Calculated properties

| compound | symmetry | case | functional | remark | result | experimental value |
|---|---|---|---|---|---|---|
| rhombohedral sodium silver yttrium chloride NaAg2YCl6 | R-3 | - | evGW@r²SCAN | - | calculated band gap 6.36 eV | - |
| trigonal lithium strontium copper fluoride LiSrCuF6 | P312 | - | r²SCAN+D4 | - | volume 13.0 Å³/atom | - |
| cubic tantalum nitride | Pm-3m | - | mBEEF | - | density of states within about 0.2 eV of the Fermi level 0.694 states/eV per atom | - |
| Mg4PdCu | I422 | - | BLYP | - | volume 19.0 Å³/atom | - |
| tetragonal Ba3MgAg2 intermetallic | P4/mmm | - | PBEsol | without LO-TO splitting | highest zone-center phonon frequency 149 cm-1 | - |
| 1T-hafnium diselenide | P-3m1 | -3.6% isotropic strain within the (0001) plane | r²SCAN+D3(BJ) | doubtful | lattice thermal conductivity along the c axis at 300 K 1.877 W/(m K) | - |
| zinc-blende Si0.5Ge0.5 | F-43m | -1.2% isotropic strain within the (110) plane | Tersoff (force field) | without LO-TO splitting | highest zone-center phonon frequency 460 cm-1 | Si0.5Ge0.5 (diamond-type random alloy, Fd-3m): highest zone-centre phonon = 490 cm⁻¹ (film, 300 K, Raman scattering) |
| monoclinic Ga2HgS2Se2 | C2 | at 1 gigapascals | PBEsol | - | lowest optical phonon at the zone centre (negative if imaginary) 49.08 cm⁻¹ | - |
| monoclinic ordered SrZn2Al0.5In0.5Si | C2 | - | rev-vdW-DF2 | - | calculated band gap 0.00 eV | - |
| cubic strontium yttrium oxide Sr3YO | Pm-3m | - | HSE06 | - | density of states within about 0.2 eV of the Fermi level 0.784 states/eV per atom; shear modulus (Hill average) 12.02 GPa; Young's modulus (Hill average) 31.82 GPa; elastic constant C11 32.97 GPa; elastic constant C12 28.67 GPa; elastic constant C44 30.52 GPa | - |
| Ga2Al5P4Sb3 | R3m | +3% biaxial strain in the (11-20) plane | PBEsol | - | lowest optical phonon at the zone centre (negative if imaginary) 33.71 cm⁻¹ | - |
| triclinic ordered KAlSe1.5S0.5 | P1 | - | PET-MAD-S 1.6 (machine-learned potential) | - | shear modulus (Hill average) 6.82 GPa; Young's modulus (Hill average) 17.71 GPa; highest zone-centre vibration of the computed cell 485.2 cm⁻¹; energy of mixing from KAlS2 and KAlSe2 in the C2 structure 3.691 meV/atom; Poisson's ratio (Hill average) 0.298; longitudinal speed of sound in a polycrystal 3.083 km/s | - |
| trigonal PbSi2CGe2 | P3m1 | - | HSE06 | without LO-TO splitting | highest zone-center phonon frequency 748 cm-1 | - |
| monoclinic LaHTeS | Pm | - | PBEsol | - | mean distance from S to its nearest neighbour 2.102 Å | - |
| Cu3Au-type Ir3Nb | - | [110] axis strained uniaxially by +3% | HSE06 | - | calculated band gap 0.00 eV | - |
| monoclinic scandium titanium oxide Sc2Ti4O11 | C2/m | - | r²SCAN | - | volume 11.8 Å³/atom | - |
| stannite-type ZnCu2SiTe4 | - | - | DD-r²SCANH | - | calculated smallest direct gap 1.056 eV | band gap = 1.47 eV (tetragonal) |
| trigonal MoHfS3Te | P3m1 | at 4 gigapascals | HSEsol | - | calculated band gap 0.00 eV | - |
| Hg3In3AsP2Se3 | Cm | - | PBEsol | - | calculated band gap 0.00 eV | - |
| orthorhombic RbPSe3 | Immm | - | PBEsol | - | formation energy -0.50 eV/atom | - |
| hexagonal CrPb2 intermetallic | P6222 | - | TASK | not the ground state | net magnetic moment 1.54 μB/atom | - |
| LiNbRhGa | F-43m | - | PET-OMat-S (machine-learned potential) | - | lowest optical phonon at the zone centre (negative if imaginary) 186.4 cm⁻¹ | - |
| orthorhombic Ti2NbCN2 | Amm2 | - | PBEsol | - | volume 10.2 Å³/atom | - |
| tetragonal barium titanium tantalum oxide Ba2TiTaO6 | P4/mmm | - | PBEsol+U | - | density of states within about 0.2 eV of the Fermi level 0.219 states/eV per atom | - |
| cubic tetracalcium trialuminate | I-43m | - | rigid-ion Morse (force field) | - | lowest optical phonon at the zone centre (negative if imaginary) 65.89 cm⁻¹ | - |
| CaIn2O4 | Fd-3m | - | PBEsol | - | static dielectric constant 9.9 | - |
| tetragonal TiAg2 intermetallic | P4/nmm | - | r²SCAN | - | volume 17.2 Å³/atom | - |
| triclinic GaPOTeSe2 | P1 | - | HSE06 | - | calculated smallest direct gap 2.402 eV; hole mass (harmonic mean over directions) 1.059 m_e; shear modulus (Hill average) 15.30 GPa; Young's modulus (Hill average) 36.73 GPa; Poisson's ratio (Hill average) 0.201; longitudinal speed of sound in a polycrystal 3.117 km/s | - |
| trigonal ordered Mg0.125Hg0.25Zn0.625Se | P3m1 | - | r²SCAN | - | volume 24.8 Å³/atom | - |
| 3R-molybdenum ditelluride | R3m | +3% isotropic strain within the (0001) plane | B3LYP | - | calculated smallest direct gap 1.704 eV | unstrained MoTe2 (P63/mmc): smallest direct gap = 1.03 eV (room-temperature photoluminescence) |
| monoclinic Sc4PTe4 | C2/m | - | OFR2 | doubtful: it includes the strain energy of another functional's geometry | formation energy -1.41 eV/atom | - |
| tetragonal molybdenum phosphide | I41md | - | BEEF-vdW | - | density of states within about 0.2 eV of the Fermi level 0.619 states/eV per atom; mean Fermi velocity 3.881 10⁵ m/s | - |